Computed values

## intermetallic TiCu4ZnAl2 in P4/mmm
MACE-MPA-0 (machine-learned potential) results
ΔHf: -0.21 eV/atom

## GaAuBi2 in R3m
SevenNet-l3i5 (machine-learned potential) results
ΔHf: 0.11 eV/atom

## Mo6AlSi in Pm-3
hybrid DFT (HSE06) results
ΔHf: -0.30 eV/atom

## rubidium aluminum telluride (RbAlTe2) in I4/mcm
DFT (LDA) results
ΔHf: -0.80 eV/atom

## intermetallic BaBi in C2/m
DFT-PBEsol results
ΔHf: -0.86 eV/atom

## strontium tungsten oxide (SrWO4) in Cmc21
DFT (r2SCAN) results
remark: doubtful: it includes the strain energy of another functional's geometry
ΔHf: -2.78 eV/atom
measured: SrWO4 (I41/a): formation enthalpy -398.3 kcal/mol, or -2.879 eV/atom (298 K)

## calcium zirconium oxide (CaZrO3) in R-3c
hybrid DFT (HSE06) results
ΔHf: -3.44 eV/atom
measured: CaZrO3 (Pnma): formation enthalpy -1767 kJ/mol (298 K, Kubaschewski's thermochemical tables)

## SrSiF6 in Fm-3m
DFT (r2SCAN) results
ΔHf: -3.72 eV/atom

## Ag2Pb2BrCl5 in Cm
DFT (r2SCAN) results
ΔHf: -1.02 eV/atom

## intermetallic MgSn5 in P-62m
PET-OMat-S (machine-learned potential) results
ΔHf: 0.00 eV/atom

## intermetallic TiRhNiCu in Pmmm
hybrid DFT (HSE06) results
ΔHf: -0.53 eV/atom

## intermetallic Ca2ScAg3 in P4/mmm
hybrid DFT (HSE06) results
ΔHf: -0.25 eV/atom

## Te2P2Se in R-3m
rev-vdW-DF2 results
ΔHf: 0.09 eV/atom

## NiGaSn in F-43m
N12 results
ΔHf: -0.36 eV/atom

## CdZnSn2As4 in I-4
DFT (r2SCAN) results
ΔHf: -0.23 eV/atom

## Sc2CO in R-3m
r²SCAN+rVV10 results
ΔHf: -2.08 eV/atom

## intermetallic TiNbCu2 in P4/mmm
r²SCAN-L results
remark: doubtful: it includes the strain energy of another functional's geometry
ΔHf: 0.03 eV/atom

## K4Na2PSb in P-6m2
DFT-PBEsol results
ΔHf: -0.35 eV/atom

## Sc2TeSeH2 in P-6m2
DFT-PBEsol results
ΔHf: -1.18 eV/atom

## HgMg4SSe4 in R3m
DFT (r2SCAN) results
ΔHf: -1.25 eV/atom

## scandium copper sulfide (ScCuS2) in R3m
MACE-MPA-0 (machine-learned potential) results
ΔHf: -1.27 eV/atom

## SrZn2SiAs in I4mm
DFT (r2SCAN) results
ΔHf: -0.44 eV/atom

## BiSF in Pnma
r²SCAN+D3(BJ) results
ΔHf: -1.46 eV/atom

## SnHg4Se4Te in R3m
DFT (r2SCAN) results
remark: doubtful: it includes the strain energy of another functional's geometry
ΔHf: -0.18 eV/atom